Calculated properties

CoGaNbO6 (P212121) was studied in r2SCAN+U, where its mean atomic volume equals 11.6 Å^3/atom.
SrMnTiN3 (C2/m) was studied in r2SCAN, where its mean atomic volume equals 12.6 Å^3/atom.
CoCrZrO5 (P21/c) was studied in r2SCAN+U, where its mean atomic volume equals 10.2 Å^3/atom.
As2CoPd9Tl2 (Cmm2) was studied in r2SCAN, where its mean atomic volume equals 16.3 Å^3/atom.
Within r2SCAN, FeAl (P21/m) is found to have a mean atomic volume of 12.7 Å^3/atom. Experiment gives FeAl (Pm-3m) a volume of 12.32 Å³/atom (diffraction).
Within r2SCAN+rVV10, ordered Sn0.5Ge0.5Sb (Cm) (treated as non-magnetic) is found to have a mean atomic volume of 30.5 Å^3/atom.
Within r2SCAN+U, Mn5O8 (P4332) is found to have a mean atomic volume of 11.1 Å^3/atom. Experimentally, Mn5O8 (C2/m) has a volume of 10.42 Å³/atom (diffraction).
Cs2LiAlF6 (Fm-3m) was studied in r2SCAN, where its mean atomic volume equals 15.3 Å^3/atom.
Ga3Ge2 (P-3m1) was studied in r2SCAN, where its mean atomic volume equals 20.8 Å^3/atom.
SrHgTa2O7 (Imma) was studied in HSE06, where its mean atomic volume equals 13.4 Å^3/atom.
Within r2SCAN, Mo2O6Zr (Pnnm) is found to have a mean atomic volume of 11.4 Å^3/atom.
Be3Mo (Pm-3m) was studied in r2SCAN, where its mean atomic volume equals 10.0 Å^3/atom.
Sb2As2Te3 (R-3m) was studied in r2SCAN+D4, where its mean atomic volume equals 28.6 Å^3/atom.
CuFe2Ge (P4/mmm) was studied in r2SCAN, where its mean atomic volume equals 12.3 Å^3/atom.
Within r2SCAN+rVV10, SnNbO3 (P-1) is found to have a mean atomic volume of 14.9 Å^3/atom.
CaMo (P21/m) was studied in r2SCAN, where its mean atomic volume equals 29.2 Å^3/atom.
HfSiY (P4/nmm) was studied in r2SCAN, where its mean atomic volume equals 22.4 Å^3/atom.
Within r2SCAN, O4Zn2Zr (Pc) is found to have a mean atomic volume of 11.7 Å^3/atom.
Within r2SCAN+rVV10, GaNbWS5 (P63mc) is found to have a mean atomic volume of 18.7 Å^3/atom.
Within r2SCAN, AlCr2Mn2 (R-3m) is found to have a mean atomic volume of 14.1 Å^3/atom.
Within r2SCAN, C6Ti5Zr (C2/m) is found to have a mean atomic volume of 10.7 Å^3/atom.
SrCu3O3 (I-4m2) was studied in r2SCAN, where its mean atomic volume equals 15.1 Å^3/atom.
Within r2SCAN+rVV10, InScSe4Zn (P21/m) is found to have a mean atomic volume of 25.8 Å^3/atom.
Within r2SCAN, H6LaRh (R-3m) (treated as non-magnetic) is found to have a mean atomic volume of 9.6 Å^3/atom.
Within PBEsol, Mg3MoN4 (P-1) is found to have a mean atomic volume of 10.2 Å^3/atom.
Within PBEsol, Co3Nb5 (Im-3m) is found to have a mean atomic volume of 14.9 Å^3/atom.
Mg2O (P-3m1) was studied in r2SCAN, where its mean atomic volume equals 13.4 Å^3/atom.
Within r2SCAN, ThGaSi (Imma) is found to have a mean atomic volume of 21.4 Å^3/atom.
Within HSE06+D3, As2O3 (arsenic trioxide) (Pna21) is found to have a mean atomic volume of 15.9 Å^3/atom. Experimentally, As2O3 (P21/c) has a volume of 16.34 Å³/atom (298 K, diffraction).
Within r2SCAN, GdIn3O6 (Ia-3) is found to have a mean atomic volume of 13.8 Å^3/atom.
Within r2SCAN+rVV10, GaInSe (P-3m1) is found to have a mean atomic volume of 25.9 Å^3/atom.
cubic spinel zinc silicate was studied in HSE06, where its mean atomic volume equals 9.7 Å^3/atom. Experiment gives Zn2SiO4 (R-3) a volume of 12.46 Å³/atom (diffraction).